Computed values

compound & space group & system & experiment & functional & remark & result \\
\hline
BiKSe$_2$ & No. 166 & - & BiKSe2 (alloy, Fm-3m): band gap = 0.84 eV (diffuse reflectance) & vdW-DF2 & - & computed minimum direct band gap 1.23 eV \\
ilmenite-type magnesium titanium trioxide & - & at the r2SCAN geometry & band gap = 3.7 eV (298 K) & r²SCAN with independent particles and HSE06's gap, where absorption reaches 1 per μm & - & computed optical energy gap 5.36 eV \\
CsCl-type ZnTm & - & - & shear modulus = 38.1 GPa (single crystal, 300 K, Hill average of measured single-crystal elastic constants), Young's modulus = 97 GPa (single crystal, 300 K, Hill average of measured single-crystal elastic constants), Poisson's ratio = 0.27 (single crystal, 300 K, Hill average of measured single-crystal elastic constants), C11 = 103 GPa (300 K), C12 = 55.23 GPa (300 K) & vdW-DF-cx & - & aggregate shear modulus 36.5 GPa; orientation-averaged Young's modulus 93.6 GPa; isotropic Poisson's ratio 0.283; elastic stiffness c11 101 GPa; elastic stiffness c12 57.1 GPa; elastic stiffness c13 57.1 GPa \\
rubidium iron molybdate & No. 164 & - & - & PBEsol, harmonic, on the crystal relaxed again in that & without LO-TO splitting & highest Γ-point phonon frequency 946 1/cm \\